Benchmark for K2PdC2 (P-3m1)

### Direct gap
| source | value | notes |
|---|---|---|
| DFT-r2SCAN | 1.60 eV | calculated |
| GW (G0W0 from LDA) | 2.00 eV | calculated |
| GLLB-SC | 3.34 eV | calculated |
| r2SCAN+rVV10 | 1.58 eV | calculated |
| WC | 1.35 eV | calculated |
| DFT-PBEsol | 1.35 eV | calculated |
| vdW-DF-cx | 1.54 eV | calculated |
| GW (G0W0 from HSE06) | 2.72 eV | calculated |
| DFT (LDA) | 1.39 eV | calculated |
| DFT-PBE | 1.43 eV | calculated |
| revPBE | 1.46 eV | calculated |
| GW (G0W0 from PBE) | 2.05 eV | calculated |
| DFT-HSE06 | 2.29 eV | calculated |
| r2SCAN+D3(BJ)-ATM | 1.62 eV | calculated |
| measured | 2.55 eV | smallest direct gap, powder, diffuse reflectance |

### Lattice constant c
| source | value | notes |
|---|---|---|
| DFT-PBE | 5.285 Å | calculated |
| DFT-PBEsol | 5.226 Å | calculated |
| DFT-r2SCAN | 5.26 Å | calculated |
| DFT (LDA) | 5.187 Å | calculated |
| DFT-HSE06 | 5.274 Å | calculated |
| measured | 5.294 Å | 4 K, neutron powder diffraction |
| measured | 5.282 Å | 298 K, neutron powder diffraction |
| measured | 5.287 Å | 295 K, synchrotron powder diffraction |

### Band gap
| source | value | notes |
|---|---|---|
| HSE06@PBE | 2.31 eV | calculated |
| evGW0 | 2.70 eV | calculated |
| DFT-r2SCAN | 1.58 eV | calculated |
| GW (G0W0 from LDA) | 1.97 eV | calculated |
| DFT (LDA) | 1.37 eV | calculated |
| DFT-PBE | 1.40 eV | calculated |
| DFT-PBEsol | 1.34 eV | calculated |
| GW (G0W0 from PBE) | 2.02 eV | calculated |
| HISS | 2.56 eV | calculated |
| GW (G0W0 from HSE06) | 2.69 eV | calculated |
| rMGGAC | 1.60 eV | calculated |
| WC | 1.33 eV | calculated |
| DFT-HSE06 | 2.27 eV | calculated |
| DD-RSH-CAM with spin-orbit coupling | 3.14 eV | calculated |
| measured | 2.55 eV | optical gap, at the absorption edge's inflection point, at an unstated temperature, by diffuse reflectance, on a powder |

### Highest zone-center phonon (calculated without LO-TO splitting)
| source | value | notes |
|---|---|---|
| PET-MAD-S 1.6 (machine-learned potential) | 1820 cm⁻¹ | calculated |
| DFT-PBE | 1836 cm⁻¹ | calculated |
| DFT-PBEsol | 1828 cm⁻¹ | calculated |
| vdW-DF-cx | 1813 cm⁻¹ | calculated |
| PET-OMAD-S (machine-learned potential) | 1818 cm⁻¹ | calculated |
| DFT (LDA) | 1861 cm⁻¹ | calculated |
| DFT-r2SCAN | 1868 cm⁻¹ | calculated |
| measured | 1850 cm⁻¹ | powder, Raman |

### Lattice constant a
| source | value | notes |
|---|---|---|
| DFT-PBEsol | 5.092 Å | calculated |
| DFT-r2SCAN | 5.113 Å | calculated |
| DFT (LDA) | 4.959 Å | calculated |
| DFT-HSE06 | 5.157 Å | calculated |
| DFT-PBE | 5.166 Å | calculated |
| measured | 5.106 Å | 298 K, neutron powder diffraction |